claudetite II (As2O3): calculated and measured properties

Density
- calculated, r2SCAN meta-GGA: 4.03 g/cm³
- calculated, HSE06+D3: 4.13 g/cm³
- calculated, r2SCAN+D4: 3.92 g/cm³
- calculated, r2SCAN+U: 4.03 g/cm³
- calculated, r2SCAN+rVV10: 4.11 g/cm³
- measured: 4020 kg/m³, or 4.02 g/cm³ (monoclinic (claudetite II))

Highest zone-center phonon (calculated without LO-TO splitting)
- calculated, r2SCAN meta-GGA: 850 cm⁻¹
- calculated, HSE06+D3: 862 cm⁻¹
- calculated, r2SCAN+rVV10: 828 cm⁻¹
- measured: 814 cm⁻¹ (Raman)

Formation energy
- calculated, r2SCAN+rVV10: -1.292 eV/atom
- calculated, r2SCAN+U: -1.354 eV/atom
- calculated, HSE06+D3: -1.188 eV/atom
- calculated, r2SCAN meta-GGA: -1.265 eV/atom
- calculated, r2SCAN+D4: -1.275 eV/atom
- measured: -312.8 kcal/mol for As4O6, or -1.356 eV/atom (formation enthalpy, monoclinic, 298 K)

Band gap
- calculated, GW (G₀W₀@r2SCAN): 5.50 eV
- calculated, r2SCAN+D4: 3.68 eV
- calculated, DD-r2SCANH with spin-orbit coupling: 5.54 eV
- calculated, G₀W₀@r2SCAN, by G0W0 to which the spectrum is moved: 6.22 eV
- calculated, HSE06 hybrid DFT: 4.51 eV
- calculated, G₀W₀@r2SCAN: 6.22 eV
- calculated, HSE06+D3: 4.48 eV
- calculated, r2SCAN meta-GGA: 4.35 eV
- calculated, r2SCAN+U: 4.35 eV
- calculated, r2SCAN+rVV10: 3.63 eV
- measured: 4.0 eV (monoclinic)

Cohesive energy
- calculated, r2SCAN+rVV10: 4.23 eV/atom
- calculated, r2SCAN meta-GGA: 4.12 eV/atom
- measured: 4.1007 eV per atom (claudetite, 0 K)

Volume
- calculated, r2SCAN meta-GGA: 16.3 Å³/atom
- calculated, r2SCAN+rVV10: 15.99 Å³/atom
- calculated, r2SCAN+D4: 16.77 Å³/atom
- calculated, HSE06+D3: 15.89 Å³/atom
- calculated, r2SCAN+U: 16.3 Å³/atom
- measured: 15.30 Å³/atom (diffraction)
- measured: 15.41 Å³/atom (diffraction)
- measured: 16.34 Å³/atom (298 K, diffraction)

Bulk modulus
- calculated, r2SCAN+U: 15 GPa
- calculated, r2SCAN+rVV10: 21 GPa
- calculated, r2SCAN meta-GGA: 15 GPa
- measured: 21 GPa (synchrotron powder diffraction in helium to 30 GPa)
- measured: 15.4 GPa (fitted together with its high-pressure forms, by compression)